Calculated properties

Q: What does r²SCAN give for MoWCo3Pt4 (space group Cm, monoclinic) (remark: doubtful)?
A: The ΔE_f is -0.2 eV per atom.

Q: What does optPBE-vdW give for aluminum arsenate (AlAsO4) (space group P21, monoclinic) (remark: doubtful: it includes the strain energy of another functional's geometry)?
A: The ΔE_f is -2.1 eV per atom.
Experimentally, AlAsO4 (P3121) has a formation enthalpy of -1431.1 kJ/mol (298.15 K).

Task: estimate the HSE result for Zr4GaSnC2 (space group P-6m2, hexagonal) (remark: doubtful: it includes the strain energy of another functional's geometry).
Answer: ΔE_f -0.9 eV per atom

Q: What does PET-OMat-S (machine-learned potential) give for Ta4Mo3Ir (space group Pmmm)?
A: The ΔE_f is -0.3 eV per atom.

Q: What does r²SCAN give for LaO2 (space group Amm2)?
A: The ΔE_f is -3.1 eV per atom.

Q: What does r²SCAN give for La4Co3NiO10 (space group P-1, triclinic)?
A: The ΔE_f is -2.5 eV per atom.

Q: What does GGA-PBEsol give for Cr3W3Os2S8 (space group P1, triclinic)?
A: The ΔE_f is -0.4 eV per atom.

Task: estimate the HSE result for CdZn4SeTe4 (space group R3m, rhombohedral).
Answer: ΔE_f -0.6 eV per atom

Q: What does r²SCAN+D3(BJ) give for ZrSnS4 (space group Cm)?
A: The ΔE_f is -1.2 eV per atom.

Q: What does HSE give for La5SiTe4 (space group I4/m, tetragonal) (remark: doubtful: it includes the strain energy of another functional's geometry)?
A: The ΔE_f is -1.7 eV per atom.

Task: estimate the SevenNet-0 (machine-learned potential) result for Ba3Ta2O7 (space group I4/mmm, tetragonal).
Answer: ΔE_f -2.9 eV per atom

Task: estimate the HSE result for Cs5CuAs2 (space group R-3m) (remark: doubtful: it includes the strain energy of another functional's geometry).
Answer: ΔE_f -0.3 eV per atom

Task: estimate the GGA-PBEsol result for Cu2HgGeSe3Te (space group Amm2, orthorhombic).
Answer: ΔE_f -0.2 eV per atom

Task: estimate the TM result for TaRhCoZn (space group F-43m, cubic) (remark: doubtful: it includes the strain energy of another functional's geometry).
Answer: ΔE_f -0.4 eV per atom

Q: What does PET-OMat-S (machine-learned potential) give for TlMnAsI6 (space group P312)?
A: The ΔE_f is -0.5 eV per atom.

Task: estimate the r²SCAN result for Zr3TiCo4Ni4Zn4 (space group I-42m, tetragonal).
Answer: ΔE_f -0.3 eV per atom

Q: What does r²SCAN+SOC give for Sc4STe5 (space group C2/m, monoclinic) (remark: doubtful: it includes the strain energy of another functional's geometry)?
A: The ΔE_f is -1.5 eV per atom.

Task: estimate the r²SCAN+rVV10 result for TiAg2Al (space group P4/mmm, tetragonal) (remark: doubtful: it includes the strain energy of another functional's geometry).
Answer: ΔE_f 0.0 eV per atom

Task: estimate the GGA-PBEsol result for Mo2IrPt5 (space group Amm2).
Answer: ΔE_f -0.2 eV per atom

Q: What does TM give for BaZnIn (space group C2/m, monoclinic) (remark: doubtful: it includes the strain energy of another functional's geometry)?
A: The ΔE_f is -0.3 eV per atom.

Q: What does GGA-PBEsol give for Be2GeSiAs4 (space group I-4, tetragonal)?
A: The ΔE_f is -0.2 eV per atom.

Task: estimate the r²SCAN+D3(BJ)-ATM result for pseudowollastonite-type strontium metasilicate (remark: doubtful: it includes the strain energy of another functional's geometry).
Answer: ΔE_f -3.3 eV per atom
In the lab, it shows a formation enthalpy of -1633.9 kJ/mol (298 K).

Task: estimate the N12 result for Ba2ZnAsBi (space group P21/m, monoclinic) (remark: doubtful: it includes the strain energy of another functional's geometry).
Answer: ΔE_f -0.7 eV per atom

Task: estimate the GGA-PBEsol result for CoAu5 (space group P4/mmm, tetragonal).
Answer: ΔE_f 0.1 eV per atom

Q: What does r²SCAN+rVV10 give for YTi2Co2 (space group I4/mmm, tetragonal)?
A: The ΔE_f is -0.2 eV per atom.

Q: What does GGA-PBEsol give for ZrCoHg (space group P-62m, hexagonal)?
A: The ΔE_f is -0.2 eV per atom.

Task: estimate the HSE result for BaTeSe (space group Imm2) (remark: doubtful: it includes the strain energy of another functional's geometry).
Answer: ΔE_f -1.4 eV per atom

Task: estimate the LDA result for BaPb2Sc4O9 (space group R-3m, rhombohedral) (remark: doubtful: it includes the strain energy of another functional's geometry).
Answer: ΔE_f -3.3 eV per atom

Task: estimate the r²SCAN+SOC result for TaPd3 (space group P63/mmc, hexagonal).
Answer: ΔE_f -0.4 eV per atom
In the lab, TaPd3 (I4/mmm) shows a formation enthalpy of -144.4 kJ/mol (direct synthesis calorimetry at 1473 K).

Task: estimate the GGA-PBEsol result for Hf3ZrMn4Rh4Ge4 (space group P-43m, cubic).
Answer: ΔE_f -0.5 eV per atom

Q: What does GGA-PBEsol give for Ga4Al2P3Sb3 (space group Cm, monoclinic)?
A: The ΔE_f is -0.2 eV per atom.

Q: What does PET-OMat-S (machine-learned potential) give for Al2PSb (space group Pmc21, orthorhombic)?
A: The ΔE_f is -0.3 eV per atom.